DFT results

CsCl-type NH4Cl [P-43m] by vdW-DF3-opt2 -> calculated bandgap 5.07 eV
jamesonite (Pb4FeSb6S14) by r²SCAN, corrected for spin-orbit coupling -> heat of formation -0.39 eV atom⁻¹
orthorhombic CrB by MS2 -> site-resolved spin magnetic moment of Cr 0.43 μB
alpha-Cd3As2 [I41/acd] by PET-MAD (a learned potential that was trained on r²SCAN), at its own relaxed structure and not DFT's -> heat of formation -0.18 eV atom⁻¹; vs measured: formation enthalpy -42 kJ/mol (tetragonal)
1T-VCl2 by optB86b-vdW -> V/N 20.4 Å³/atom
B2 C1 Ni2 Y1 [I4/mmm] by optB86b-vdW -> V/N 10.8 Å³/atom
neighborite (NaMgF3) by revPBE -> V/N 12.3 Å³/atom; vs measured: volume 11.18 Å³/atom (150 K, diffraction)
ScSI [Pmmn] by vdW-DF-cx -> heat of formation -1.70 eV atom⁻¹